Within DFT-r2SCAN, the Hf-Pt compound Hf3Pt in No. 63 is found to have a bulk modulus of 131 GPa.
SnPbGe4Si10 in No. 38 was studied in evGW@r²SCAN, where its calculated band gap equals 0.79 eV.
rutile SnO2 in P42/mnm was studied in MACE-MPA-0 (machine-learned potential), where its shear modulus (Hill average) equals 84.54 GPa, its Young's modulus (Hill average) equals 218.2 GPa, its elastic constant C11 equals 218.8 GPa, its elastic constant C12 equals 139.3 GPa, its elastic constant C13 equals 130.1 GPa and its elastic constant C33 equals 355.1 GPa. When it is measured, the shear modulus is 101.67 GPa (rutile, 298 K, Hill average from single-crystal constants, ultrasonic pulse), the Young's modulus is 263 GPa (298 K), the C11 is 261.7 GPa (single crystal), the C12 is 177.2 GPa (single crystal), the C13 is 156 GPa (single crystal, ultrasonic pulse superposition) and the C33 is 449.6 GPa (cassiterite (rutile structure), 298 K).
Within TM, the tin titanium telluride Sn2TiTe6 in No. 12 (remark: doubtful: it includes the strain energy of another functional's geometry) is found to have a formation energy of -0.33 eV/atom.